Simulation summary

rhombohedral AlInCdO₄ in R3m, rhombohedral was studied in MACE-MPA-0+D3(BJ) (machine-learned potential) (remark: without LO-TO splitting), where its highest optical phonon frequency at Γ equals 653 1/cm.

rhombohedral Al₃Ga₂P₄As in R3m, rhombohedral was studied in DFT-r2SCAN (remark: without LO-TO splitting), where its highest optical phonon frequency at Γ equals 473 1/cm.

Within DFT-PBE, Cd5S3Te2 in R3m (remark: without LO-TO splitting) is found to have a highest optical phonon frequency at Γ of 271 1/cm.

Within DFT-PBEsol, orthorhombic SnHfO₄ in Cmmm, orthorhombic (at 7.5 GPa) (remark: without LO-TO splitting) is found to have a highest optical phonon frequency at Γ of 803 1/cm.

WMo in Cmmm was studied in DFT (LDA) (remark: without LO-TO splitting), where its highest optical phonon frequency at Γ equals 254 1/cm.

Within DFT-PBEsol, CrB-type CaSi in Cmcm, orthorhombic (at 6 GPa) (remark: without LO-TO splitting) is found to have a highest optical phonon frequency at Γ of 424 1/cm. In the lab, CaSi (Cmcm) shows a highest zone-centre phonon of 355.9 cm⁻¹ (film, micro-Raman at room temperature).

NiZnSn2 in P-3m1 was studied in DFT-PBEsol (remark: without LO-TO splitting), where its highest optical phonon frequency at Γ equals 236 1/cm.

Within MACE-MPA-0 (machine-learned potential), rhombohedral AlAuO₂ in R3̄m, rhombohedral (remark: without LO-TO splitting) is found to have a highest optical phonon frequency at Γ of 601 1/cm.

hexagonal close-packed Al (ε_biax = +1% in the (0001) plane) was studied in PET-OMat-S (machine-learned potential) (remark: without LO-TO splitting), where its highest optical phonon frequency at Γ equals 283 1/cm.

Within DFT-r2SCAN, monoclinic La₄N₃F₃ in P2/m, monoclinic (remark: without LO-TO splitting) is found to have a highest optical phonon frequency at Γ of 555 1/cm.

hexagonal B₄N₃P in P6̄m2, hexagonal was studied in PBE+D3(BJ) (remark: without LO-TO splitting), where its highest optical phonon frequency at Γ equals 1669 1/cm.

Within PET-OMat-S (machine-learned potential), trigonal ZnHg₂S₂Se in P3m1, trigonal (-3% uniaxial deformation along [11̄00], cell otherwise fixed) (remark: without LO-TO splitting) is found to have a highest optical phonon frequency at Γ of 283 1/cm.

rhombohedral ordered AlP₀.₇₅As₀.₂₅ in R3m, rhombohedral was studied in PBE+D3(BJ) (remark: without LO-TO splitting), where its highest optical phonon frequency at Γ equals 467 1/cm.

trigonal EuGeP₂ in P3m1, trigonal was studied in PET-OMat-S (machine-learned potential) (remark: without LO-TO splitting), where its highest optical phonon frequency at Γ equals 370 1/cm.

YSc4In2N7 in R3m was studied in PET-OMAD-S (machine-learned potential) (remark: without LO-TO splitting), where its highest optical phonon frequency at Γ equals 628 1/cm.

L10 AlTi (+2% [100] uniaxial strain) was studied in MACE-MPA-0 (machine-learned potential) (remark: without LO-TO splitting), where its highest optical phonon frequency at Γ equals 278 1/cm.

Within SevenNet-l3i5 (machine-learned potential), cubic CuRbSe in F4̄3m, cubic (remark: without LO-TO splitting) is found to have a highest optical phonon frequency at Γ of 159 1/cm.

tetragonal ordered Cd₀.₅Hg₀.₅S in P4̄m2, tetragonal was studied in BLYP (remark: without LO-TO splitting), where its highest optical phonon frequency at Γ equals 254 1/cm.

Within PET-OMat-S (machine-learned potential), cubic BP (remark: without LO-TO splitting) is found to have a highest optical phonon frequency at Γ of 799 1/cm. In experiments on it, the highest zone-centre phonon is 794 cm⁻¹ (zinc blende, 300 K, Raman scattering).

cubic PdPtSi in F4̄3m, cubic (-1.5% [001] uniaxial strain) was studied in PET-MAD-S 1.6 (machine-learned potential) (remark: without LO-TO splitting), where its highest optical phonon frequency at Γ equals 316 1/cm.

trigonal Mo₂Ni in P3̄m1, trigonal was studied in EAM (force field) (remark: without LO-TO splitting), where its highest optical phonon frequency at Γ equals 204 1/cm.

Within PET-OMat-S (machine-learned potential), trigonal Ru₂ZrN₃ in P3̄m1, trigonal (remark: without LO-TO splitting) is found to have a highest optical phonon frequency at Γ of 595 1/cm.

Within PET-OMAD-S (machine-learned potential), SiC2 in P-3m1 (remark: without LO-TO splitting) is found to have a highest optical phonon frequency at Γ of 1148 1/cm.

Within DFT-PBE, Pb2SSe in R-3m (+1% biaxial strain in the (11-20) plane) (remark: without LO-TO splitting) is found to have a highest optical phonon frequency at Γ of 180 1/cm.